DFT results

compound; space group; case; experiment; functional; remark; result
Ca₄Al₂Si₂O₁₁; No. 5; -; -; r²SCAN+rVV10; -; "highest principal lattice thermal conductivity (LTC) at 300 K from an r2SCAN phonon BTE calculation 4.06 W/(m K); gain in phonon thermal conductivity at 300 K on removing isotope scattering (r2SCAN with a dispersion correction) 0.26 %"
3R-ZIS; -; -; density = 4.42 g/cm³ ((III)a layered polytype); r²SCAN+rVV10; -; "D_calc 4.42 g cm⁻³; energy relative to competing phases 79 meV atom⁻¹; cohesion energy 3.51 eV/atom"
MgHfN₂; No. 141; -; -; DFT-r2SCAN; without LO-TO splitting; maximum zone-center phonon frequency (no LO-TO splitting) 577 cm^-1
FeCo₂; No. 139; -; -; DFT-r2SCAN; -; "Ep,mid/Ep,max of the three principal plasma energies 1; fraction of incident solar radiation absorbed by a flat surface 35 %; light transmittance τv of a layer of thickness 10 nm under daylight illumination 30 %; plasmonic figure of merit −ε′/ε″ at 633 nm 0.28; reflectance R at λ = 633 nm 55 %; reflectance difference between polarizations at 633 nm 1 points"
CaHgO₂; No. 166; start: r²SCAN, carriers: electrons; -; G0W0@r²SCAN; -; "smallest principal electron effective mass (G₀W₀) 0.47 m_e; me* (G0W0, heaviest direction) 2.55 m_e; assured electron DOS mass mde from one-shot GW 2.41 m_e; electron complexity factor (G0W0) 7.2; assured G₀W₀ conduction-band complexity factor 7.2"
AsHS2; Pna21; -; -; DFT-PBEsol; -; E_form -0.17 eV/atom
La2GeS; I41/amd; (001) surface; -; DFT-r2SCAN; -; surface energy per unit area 0.64 J m⁻²
LaRh₂GeP; No. 129; -; -; DFT-r2SCAN; -; minimum over directions of the phonon-limited resistivity ρ at 300 K (r2SCAN, with SOC correction if any) 41.07 μΩ·cm
Ni₄Zn₃Si; No. 123; -; -; DFT-r2SCAN; -; "modulus of rigidity 67 GPa; E 177 GPa"
Nb₂CS MAX phase; -; -; -; DFT-PBEsol; -; "logarithmically averaged phonon energy ħω_log 23.3 meV; clean-limit London penetration depth 49 nm; coherence length ξ of the defect-free superconductor 96 nm; superconducting gap variation over the Fermi surface 32 %; electron–phonon coupling constant times mean square phonon energy 671 meV²"
body-centered cubic zirconium; -; -; volume = 23.72 Å³/atom (diffraction); DFT-r2SCAN; -; volume 22.9 Å³ per atom
Nd₂Co₅B₄; No. 69; -; -; DFT-r2SCAN; -; volume 11.7 Å³ per atom
double perovskite NaLa₂TaO₆; -; -; -; DFT-HSE06; -; calculated minimum direct energy gap 5.85 eV
K₄CdP₂; No. 166; -; -; DFT-HSE06; -; "calculated minimum direct energy gap 1.54 eV; calculated Eg (with SOC) 1.44 eV; D_calc 2.15 g cm⁻³; energy relative to competing phases -72 meV atom⁻¹"
inverse perovskite Ti₃InN; -; -; -; r²SCAN+rVV10; -; bulk modulus K 156 GPa
schafarzikite-type MgSb₂O₄; -; (100) face; -; DFT-r2SCAN; -; surface energy per unit area 0.50 J m⁻²
CuIn₂PS₂; No. 119; temperature: 300; -; Boltzmann equation in the hybrid HSE06; -; "HSE06-BTE ⟨κl⟩ at 300 K 8.30 W/(m K); lattice contribution to the thermal conductivity at 300 K, minimized over direction (Boltzmann equation, HSE06 hybrid functional) 7.24 W/(m K); anisotropy factor κ_lat(max)/κ_lat(min) at T = 300 K from the BTE with the HSE06 hybrid functional 1.22; average fractional linewidth Γ/ω at T = 300 K from the HSE06 phonon BTE 2.40 %; relative coherence contribution to the lattice thermal conductivity at 300 K (BTE, HSE06) 1.15 %"
NaIn(CO₃)₂; No. 148; -; -; DFT-r2SCAN; -; E_form -1.74 eV/atom
CsPtTl₄; No. 51; -; -; DFT-r2SCAN; -; E_form -0.18 eV/atom
V₂Si₂O₇; No. 2; -; -; r²SCAN+U; -; "mean free path at which the normalized cumulative κph reaches 0.5 at 300 K in r²SCAN+U BTE calculations 25.7 nm; four-phonon contribution to the total scattering rate of heat-carrying phonons at 300 K (BTE, r2SCAN+U) 14.0 %"
NaErTi2O6; Pmn21; -; -; HSE06, on the structure from r²SCANh; -; high-frequency dielectric constant (HSE06) 4.95
zinc blende beryllium polonide; -; -; -; Boltzmann equation in r²SCAN+rVV10; -; "r2SCAN BTE coherent share of κ_lat at 300 K 0.25 %; anisotropy factor κ_lat(max)/κ_lat(min) at T = 300 K from the BTE with the r2SCAN meta-GGA 1.00; lowest principal lattice thermal conductivity at 300 K from the phonon Boltzmann equation with r2SCAN force constants 53.77 W/(m K); mean relative phonon linewidth at 300 K (BTE, r2SCAN) 0.54 %; orientation-averaged phonon thermal conductivity at 300 K from r²SCAN Boltzmann transport calculations 53.77 W/(m K)"
MgZr(BO₃)₂; No. 148; (101̄7) face; -; DFT-r2SCAN; -; surface energy per unit area 0.94 J m⁻²
ScFe₄Ga₄Al₄; No. 139; -; -; DFT-r2SCAN; -; "D_calc 5.87 g cm⁻³; energy relative to competing phases 7 meV atom⁻¹; cohesion energy 4.04 eV/atom; electronic density of states at the Fermi level N(EF) 0.49 per eV per atom"
Na₆MgBr₈; No. 225; -; -; DFT-HSE06; -; calculated band gap Eg 5.42 eV
tellurium disulfide; No. 166; -; -; r²SCAN+rVV10; -; "D_calc 4.25 g cm⁻³; energy relative to competing phases 89 meV atom⁻¹; cohesion energy 2.80 eV/atom"
Li₄In₄Sn; No. 139; -; -; r²SCAN+rVV10; -; "modulus of rigidity 15 GPa; E 39 GPa"
Cu₂InAlS₄; No. 82; -; -; PBEsol, with HSE06's band energies; -; "electron mobility weighted by the density-of-states effective mass to the power 3/2 61 cm²/Vs; electron mobility along [001] (tetragonal) or [0001] (trigonal or hexagonal) 490 cm²/Vs"
LaCu₃S₃; No. 162; -; -; HSE06, of the electrons alone, at long wavelengths; -; "birefringence Δn 0.146; RI 2.707"
lutetium hafnate; No. 12; -; -; DFT-HSE06; -; HSE06 BTE lattice thermal conductivity κL in the best-conducting direction at 300 K 5.75 W/(m K)
ordered ZnSe₀.₂₅S₀.₇₅; No. 160; -; -; a calculation of effective masses (r²SCAN on HSE06's structure, without spin-orbit coupling); -; "energy separation between the CBM and the opposite-spin conduction band edge 0.00 eV; interband spacing to the next-higher band at the electron band edge 1.14 eV; minimum energy spacing between the highest and second-highest valence bands near the band edge 0.00 eV; effective hole mass mh* along the direction of smallest mass 0.62 m_e; hole effective mass in the heaviest direction 32.11 m_e; absolute VBM offset between spin channels 0.00 eV"
Cd₂ZnTe₃; No. 44; temperature: 300, grain: 50; -; DFT-r2SCAN; -; "highest principal lattice thermal conductivity (LTC) at 300 K from an r2SCAN phonon BTE calculation 5.22 W/(m K); average lattice thermal conductivity κL at 300 K without isotope scattering (Boltzmann transport equation, r2SCAN) 5.02 W/(m K); four-phonon scattering fraction for heat-carrying modes at 300 K from the Boltzmann transport equation with r2SCAN 21.0 %; Λ50 at 300 K (phonon BTE, r2SCAN) 143.9 nm; κph,a (300 K, r2SCAN BTE) 5.22 W/(m K); BTE-calculated b-direction phonon thermal conductivity κph at 300 K in r2SCAN 4.69 W/(m K)"